Simulation summary

VMo₆ (space group R3̄m, no. 166); PET-OMat-S (machine-learned potential); elastic constant C44 120.6 GPa; Hill-averaged Poisson ratio 0.312; longitudinal sound speed in the polycrystalline material 6.287 km/s; polycrystalline transverse sound velocity 3.286 km/s; Θ_D (elastic) 439.6 K
WSi2 (space group P6422), on the lattice of MnSi2; DFT-r2SCAN (remark: without LO-TO splitting); highest Γ-point phonon frequency 526 cm^-1; vs expt.: WSi2 (I4/mmm): highest zone-centre phonon 450 cm⁻¹ (film, Raman scattering)
Rb₂ScCl₅ (space group P4/mmm, no. 123); DFT-PBEsol; mean atomic volume 32 Å^3/atom
ZrNbGe₂Sb₂ (space group P4mm, no. 99); MACE-MPA-0 (machine-learned potential); mean atomic volume 20 Å^3/atom
FeCdSn₂SbAs₃ (space group Cm, no. 8); DFT-r2SCAN (remark: not the ground state); average distance from the Fe site to its 4 nearest neighbors 2.475 Å
Pt₅In (space group P6̄2m, no. 189), +1.6% biaxial strain parallel to (0001), zero out-of-plane strain; DFT-HSE06; near-Fermi-level density of states (DOS, window half-width ≈ 0.2 eV) 0.845 states/eV per atom; strain energy E_s 12.65 meV/atom; half-trace of the in-plane stress tensor (compression negative) 7.120 GPa
SrPtGa3 (space group I4mm); vdW-DF2; heat of formation -0.7 eV/atom
Au₃Si (space group P6₃/mmc, no. 194); MACE-MPA-0 (machine-learned potential); mean atomic volume 18 Å^3/atom
Ca₂Ga₂Al₂Se₃S₅ (space group P1, no. 1); DFT-r2SCAN; average distance d_avg from Se to the 2 nearest atoms 2.396 Å
SrRhGa (space group P4/nmm); optB86b-vdW; near-Fermi-level density of states (DOS, window half-width ≈ 0.2 eV) 0.308 states/eV per atom
ScTiS (space group P4/nmm, no. 129); DFT (LDA) (remark: doubtful: it includes the strain energy of another functional's geometry); heat of formation -1.3 eV/atom
Ca2BiI (space group R-3m); DFT-HSE06; calculated E_g^dir 1.711 eV